Li₂CoCl₄ in Cmmm | r²SCAN+U | maximum atomic magnetic moment μ_max 2.68 μ_B | Js 0.00 T | energy of the lowest non-ferromagnetic order relative to the ferromagnetic state -1 meV per magnetic atom; vs experiment: ordered moment 2.19 μB (for Co, in a crystal that orders only below 7 K, at 3.5 K, by neutron diffraction, on a powder), saturation moment per atom 0.34 μB (powder, in a saturating field, 2.5 K, SQUID magnetisation at 70 kOe)
Si₂H₃ in Cmce | DFT (PBE) | volume per atom 18 Å3/atom